Compound	Symmetry	Functional	Volume [Å³/atom]	lab value
SrIn2Ga2	I4/mmm	DFT (r2SCAN)	24.7	-
trigonal AcSiI	P-3m1	r2SCAN+rVV10	33.1	-
tetragonal YPd14In	P4/mmm	DFT (r2SCAN)	15.7	-
U3O7S	Pm	r2SCAN+U	16.3	-
NpAl3	Pm-3m	DFT (r2SCAN)	19.4	-
orthorhombic Na2TiVO5	Cmc21	r2SCAN+U	11.8	-
orthorhombic MgSeO4	Cmcm	DFT (r2SCAN)	12.1	-
LaPdAu2	Pmmn	DFT (r2SCAN)	20.9	-
hexagonal Mg2CoGa3	P63/mmc	DFT (r2SCAN)	15.7	-
Sr3MgSi2O8	P-3m1	DFT (r2SCAN)	12.7	Sr3MgSi2O8 (P21/c): volume = 12.78 Å³/atom (diffraction)
tetragonal La2PdGa7	P4mm	DFT (r2SCAN)	20.1	-
NH4H2PO2	Cmme	r2SCAN+rVV10	8.1	volume = 8.51 Å³/atom (diffraction)